[HSE06] hexagonal TiVGe (P-62m, #189) (remark: doubtful: it includes the strain energy of another functional's geometry): E_f = -0.68 eV atom⁻¹
[SG4] tetragonal IrRhPt10 (I4/mmm, #139), under 1.5 GPa pressure: density of electronic states g(E) within roughly 0.4 eV on either side of the Fermi level = 1.450 states/eV per atom
[SG4] tetragonal CaMgZn2Cd (I-4m2, #119): calculated bandgap = 0.00 eV
[PET-OMat-S (machine-learned potential)] orthorhombic ordered Zr0.5Ti0.5Ni3 (Cmmm, #65): incompressibility = 176 GPa
[r2SCAN] rhombohedral Zr2Co3Al (R-3m, #166): cell volume per atom = 14.2 Å³ per atom
[r2SCAN+SOC] monoclinic Au2HgSnS3Te (Cm, #8): density of electronic states g(E) within roughly 0.2 eV on either side of the Fermi level = 0.063 states/eV per atom
[r2SCAN+D3(BJ)-ATM] orthorhombic ordered Sr0.5Ca0.5O (Pnma, #62): effective mass of electrons = 0.61 m_e
[PET-OMat-S (machine-learned potential)] hexagonal PdNiAs (P-62m, #189): E_f = -0.32 eV atom⁻¹
[PBEsol] monoclinic LuNbS4 (C2/c, #15): E_f = -1.32 eV atom⁻¹
[PET-OMat-S (machine-learned potential)] Fe2Zn2Ge (P-3m1): E_f = 0.02 eV atom⁻¹
[r2SCAN] Sr4Sc4In3Ga (I4mm), +2% uniaxial strain along [110]: softest optical mode frequency at q = 0 (negative if unstable) = 58.34 cm^-1
[r2SCAN+rVV10] tetragonal Rh5Au (P4/mmm, #123): density of electronic states g(E) within roughly 0.2 eV on either side of the Fermi level = 1.346 states/eV per atom
[HSE06] rhombohedral ordered GeS0.5Se0.25Te0.25 (R3m, #160) (remark: doubtful: the gap is so narrow that the bands may be inverted): effective mass of electrons = 0.09 m_e
[HSE06] hexagonal Co3Si (P63/mmc, #194): softest optical mode frequency at q = 0 (negative if unstable) = -27.22 cm^-1
[PBEsol] tetragonal ScPt2Cu (I4/mmm, #139): E_f = -0.86 eV atom⁻¹
[PET-OMAD-S (machine-learned potential)] cubic ordered Mg0.25Cd0.75 (Pm-3m, #221): softest optical mode frequency at q = 0 (negative if unstable) = 72.18 cm^-1
[MS0] hexagonal MnPtGa (P63/mmc, #194): cell volume per atom = 14.7 Å³ per atom [observed: volume = 15.08 Å³/atom (diffraction)]
[PBEsol] cubic VFeSb, biaxially strained by -1.6% in the (001) plane: E_strained − E_unstrained = 8.929 meV/atom, mean in-plane stress σ∥ (positive = tensile) = -5.782 GPa
[HSE12s] orthorhombic ordered Sc0.25Ga0.5Al0.25N (Pmm2, #25), uniaxial [100] strain of +1%: calculated bandgap = 3.91 eV
[WC] rhombohedral ZrNbMoP3 (R3, #146), constrained to the TaNbMoP3 lattice: density of electronic states g(E) within roughly 0.2 eV on either side of the Fermi level = 0.196 states/eV per atom
[LAK] trigonal KLiCdSe2 (P3m1, #156): calculated bandgap = 1.92 eV
[r2SCAN+D3(BJ)] monoclinic Nb2SO3 (Pm, #6): average bond length from O to its 4 closest atoms = 2.173 Å, average bond length from S to its 4 closest atoms = 2.532 Å
[optB86b-vdW] monoclinic Bi3SbS4Te2 (Pm, #6) (remark: doubtful): hole eff. mass (directional harmonic avg.) = 0.814 m_e
[r2SCAN] ilmenite-type ZnGeO3 (R-3): static εr = 14.1